Computed values

Task: estimate the GGA-PBE result for LiGaSTe (space group P3m1, no. 156).
Answer: atomic volume 21.0 Å³ per atom

Task: estimate the GGA-PBE result for Ag2InSn (space group P-6m2) (+1.5% uniaxial strain along [0001]).
Answer: computed VBM–CBM gap 0.00 eV

Task: estimate the EAM (force field) result for intermetallic Fe$_{4}$CoPt$_{5}$ (space group P4/mmm, no. 123).
Answer: atomic volume 12.8 Å³ per atom

Q: What does GGA-PBEsol give for CaHfNi$_{4}$Si$_{4}$ (calcium hafnium nickel silicide) (space group C2/m, no. 12) (uniaxial strain ε = -2% along [100])?
A: The atomic volume is 13.9 Å³ per atom.

Q: What does GGA-PBE give for Ga2AlAs3 (space group Cm)?
A: The formation energy is -0.38 eV/atom.

When CuCl (γ) is measured, the band gap is 3.4 eV (direct).
Q: What does r2SCAN0 give for wurtzite copper(I) chloride?
A: The computed VBM–CBM gap is 3.33 eV.

Experimentally, Li3Sb (Fm-3m) has a smallest direct gap of 3.1 eV (film, optical).
Task: estimate the GW (G₀W₀@PBEsol) result for β-lithium antimonide (biaxially strained by +2.4% in the (111) plane).
Answer: computed direct band gap 2.626 eV

Q: What does PBE+U+D3(BJ)-ATM give for ordered Mg$_{0.5}$Zn$_{0.5}$O (space group R$\bar{3}$m, no. 166) (uniaxial strain ε = -2.25% along [0001])?
A: The atomic volume is 9.5 Å³ per atom.

Experiment gives PtSe2 (1T, P-3m1) a band gap of 0.62 eV (film, bilayer, scanning tunneling spectroscopy).
Q: What does DFT-LDA give for CdI2-type platinum diselenide (biaxially strained by +1.5% in the (0001) plane)?
A: The computed VBM–CBM gap is 0.00 eV.

As measured, Te (P3121) has a C44 of 30.94 GPa (single crystal), a Poisson's ratio of 0.33 (hexagonal), a longitudinal speed of sound of 2610 m/s, a transverse speed of sound of 1.41 km/s (polycrystal, 98% dense, ultrasonic pulse-echo) and a Debye temperature of 153 K (trigonal).
Task: estimate the PBE+D3(BJ) result for trigonal Te (space group P3121) (remark: doubtful).
Answer: stiffness matrix element C44 48.38 GPa, Poisson's ratio ν$_{H}$ in the Hill approximation 0.229, speed of sound (longitudinal, polycrystalline) 3.236 km/s, transverse sound velocity v$_{t}$ of the polycrystalline aggregate 1.918 km/s and Debye temperature from elastic wave velocities 199.6 K

Q: What does revPBE give for NiCu2 (space group Fm-3m)?
A: The atomic volume is 14.2 Å³ per atom.

Q: What does r2SCAN meta-GGA give for IrSi$_{2}$ (iridium silicide) (space group Fm$\bar{3}$m, no. 225) (uniaxial strain ε = +1.2% along [001])?
A: The volumetric mass density is 9.003 g cm⁻³, the average nearest-neighbor distance ⟨d$_{NN}$⟩ is 2.460 angstrom, the minimum distance from Si to its nearest neighbors is 2.460 angstrom, the first-shell Si bond distance (max.) is 2.460 angstrom and the mean transverse strain ε$_{trans}$ is -0.581 %.

Q: What does r2SCAN meta-GGA give for B$_{5}$AlN$_{6}$ (space group R3, no. 146)?
A: The computed VBM–CBM gap is 5.77 eV.

Task: estimate the SevenNet-l3i5 (machine-learned potential) result for lead titanate (space group Amm2, no. 38) (biaxially strained by -0.75% in the (001) plane).
Answer: strain energy 1.276 meV per atom and average in-plane stress (tensile positive) -2.097 GPa

Task: estimate the r2SCAN meta-GGA result for an atomically thin sheet of indium(III) chloride.
Answer: computed VBM–CBM gap 4.60 eV

Task: estimate the GGA-PBE result for HfGeTi$_{2}$O$_{8}$ (space group P422, no. 89).
Answer: computed direct band gap 0.487 eV

Q: What does r2SCAN meta-GGA give for GeTaCSn (space group R3m)?
A: The DOS near E$_{F}$ (about ±0.2 eV) is 0.369 states/eV per atom and the average electron speed at the Fermi level is 7.092 10⁵ m/s.

Q: What does GGA-PBEsol give for praseodymium cuprate (space group I4/mmm, no. 139) ([100] axis strained by -3%, remaining dimensions unchanged)?
A: The average nearest-neighbor distance ⟨d$_{NN}$⟩ is 2.125 angstrom, the minimum distance from Pr to its nearest neighbors is 2.282 angstrom and the first-shell Pr bond distance (max.) is 2.583 angstrom.

Task: estimate the PET-MAD-S 1.6 (machine-learned potential) result for CdHgZn$_{2}$S$_{4}$ (cadmium mercury zinc sulfide) (space group Cm, no. 8) (remark: without LO-TO splitting).
Answer: top zone-centre optical mode 326 cm^-1

Task: estimate the GGA-PBE result for AgSbTi$_{2}$O$_{6}$ (space group R3, no. 146) (biaxially strained by -2.25% in the (0001) plane).
Answer: length of lattice vector a 5.092 angstrom, lattice parameter c 17.85 angstrom, volumetric mass density 5.237 g cm⁻³, average nearest-neighbor distance ⟨d$_{NN}$⟩ 1.974 angstrom, minimum distance from O to its nearest neighbors 1.856 angstrom and first-shell O bond distance (max.) 2.104 angstrom

Task: estimate the r2SCAN meta-GGA result for brownmillerite-type Sr$_{2}$In$_{2}$O$_{5}$ (uniaxial strain ε = +0.8% along [100]) (remark: doubtful).
Answer: directionally averaged hole effective mass (harmonic mean) 0.737 m₀

Q: What does PET-OMat-S (machine-learned potential) give for InTe$_{3}$ (indium telluride) (space group R3m, no. 160)?
A: The formation energy is -0.03 eV/atom.

In experiments on YCrO3 (Pnma), the density is 5780 kg/m³.
Q: What does DFT-LDA give for yttrium chromite (space group R$\bar{3}$c, no. 167) (remark: not the ground state)?
A: The volumetric mass density is 6.028 g cm⁻³, the average nearest-neighbor distance ⟨d$_{NN}$⟩ is 1.986 angstrom, the length of lattice vector a is 5.385 angstrom, the lattice parameter c is 12.44 angstrom and the mean Cr-site bond distance (CN = 6) is 1.934 angstrom.

Q: What does SevenNet-0 (machine-learned potential) give for Ir3Ni3Cd8 (space group C2/m)?
A: The wavenumber of the lowest-lying optical phonon at the Brillouin zone centre (negative if imaginary) is 22.46 cm^-1.